First-principles data

Aluminum incorporated on the boron sublattice (site 2 of 2) in monoclinic InB₄Sb₅ (space group Cm) (substitution level 1/12) was studied in optB88-vdW, where its density of states N(E) averaged over approximately E_F ± 0.4 eV equals 0.084 states/eV per atom.
orthorhombic Ca₄Mn₅CuNi₂As₈ (space group Fmm2) was studied in r²SCAN, where its mass per unit volume equals 5.336 g/cc, its average nearest-neighbour interatomic distance equals 2.577 Å, its cell parameter a equals 8.618 Å, its b equals 9.076 Å, its unit-cell parameter c equals 19.34 Å and its Cu–neighbour distance averaged over the 4 closest atoms equals 2.471 Å.
Within r²SCAN, a (001)-oriented surface of orthorhombic Tl₂Pd₃Se₄ (space group Fmmm) (thickness t = 12.0 Å) is found to have an average nearest-neighbour interatomic distance of 2.668 Å, a distance between the top and bottom atomic planes of the slab of 9.528 Å and a minimum interatomic distance of 2.465 Å.
A neutral vacancy on the oxygen sublattice (next to 1 Ru) in rhombohedral Y₆RuO₁₂ (space group R3̄) (38 atoms per supercell, pure elements as reference) was studied in GGA-PBEsol, where its formation energy E_f equals 1.78 eV.
A (110)-oriented surface of monoclinic Co₂Hf₃Si₄ (space group C2/m) (thickness t = 10.7 Å) was studied in r²SCAN, where its average nearest-neighbour interatomic distance equals 2.359 Å, its distance between the top and bottom atomic planes of the slab equals 9.429 Å and its minimum interatomic distance equals 2.160 Å.
ZrTaSe4 (space group P-3m1) was studied in optB88-vdW, where its density of states N(E) averaged over approximately E_F ± 0.4 eV equals 0.387 states/eV per atom.
Within HSE, rhombohedral In₅Ga₃P₈ (space group R3m) is found to have a cell parameter a of 4.057 Å and a unit-cell parameter c of 79.78 Å.
Within HSE, cubic Zr₃NbO (space group Pm3̄m) is found to have a density of states N(E) averaged over approximately E_F ± 0.4 eV of 0.540 states/eV per atom.
Within WC, bismuth incorporated on the tantalum sublattice in tetragonal Ta₂Co (space group I4/mcm) (substitution level 1/16) is found to have a density of states N(E) averaged over approximately E_F ± 0.4 eV of 0.957 states/eV per atom.
hexagonal Y₂Co₁₂P₇ (space group P6̄) was studied in BEEF-vdW, where its density of states N(E) averaged over approximately E_F ± 0.4 eV equals 0.699 states/eV per atom, its spin polarization near E_F equals -18.20 % and its largest local magnetic moment (spin contribution) equals 0.969 Bohr magnetons.
A (001)-oriented surface of cubic diyttrium carbide (space group Fd3̄m) (thickness t = 5.1 Å) was studied in GGA-PBEsol, where its vacuum work function equals 2.85 eV. When Y2C (R-3m) is measured, the work function is 2.9 eV (polycrystal, photoelectron spectroscopy).
Within GGA-PBEsol, the (10-10) surface of Zr2Ta3Ir (space group P63/mmc) (14.3 Å film) is found to have a surface formation energy of 2.57 J/m^2.